MACE-MPA-0 (machine-learned potential) run on Ir3Cu3Al2 (R-3m) finished: volume = 13.8 Å³/atom
DFT (PBEsol) run on LiAuPbAl (F-43m) finished: volume = 19.9 Å³/atom
DFT (LDA) run on CdCl2-type NiCl2, -3% biaxial strain in the (0001) plane finished: volume = 17.2 Å³/atom; vs lab value: unstrained NiCl2 (R-3m): volume 20.31 Å³/atom (diffraction)
DFT (PBE) run on Bi3V3N8 (Pm), -1.6% uniaxial strain along [100] finished: volume = 16.6 Å³/atom
PBE+U run on MnNb2O7 (Cm) finished: volume = 13.6 Å³/atom
PET-MAD-S 1.6 (machine-learned potential) run on ZrTaGe2 (Pmm2), at 10 GPa finished: volume = 16.9 Å³/atom
GFN1-xTB (tight binding) run on Al3PAs2 (P3m1) finished: volume = 21.5 Å³/atom
DFT (PBE) run on Ta5Nb5Si6 (I-4), +1.6% biaxial strain in the (001) plane finished: volume = 16.4 Å³/atom
PET-OMAD-S (machine-learned potential) run on ZrTa3N4 (R-3m), at 2 GPa finished: volume = 10.7 Å³/atom
DFT (r2SCAN) run on ordered K0.8Na0.2Cl (I4/m) finished: volume = 29.3 Å³/atom
MACE-MPA-0 (machine-learned potential) run on Zn2Sb (P4/nmm) finished: volume = 21.5 Å³/atom
DFT (PBEsol) run on Mn2ReCSn (P4/mmm), -0.5% biaxial strain in the (001) plane finished: volume = 12.3 Å³/atom
DFT (LDA) run on ordered Ga0.5Al1.5S3 (Cm) finished: volume = 18.1 Å³/atom
PET-OMat-S (machine-learned potential) run on WMo2Si6 (C222), -0.5% biaxial strain in the (010) plane finished: volume = 13.5 Å³/atom
AM05 run on Sc2AlN3 (P-3m1) finished: volume = 10.2 Å³/atom
PET-OMat-S (machine-learned potential) run on monoclinic MnV2O6, -2% biaxial strain in the (010) plane finished: volume = 11.5 Å³/atom; vs lab value: unstrained MnV2O6 (C2/m): volume 11.39 Å³/atom (diffraction)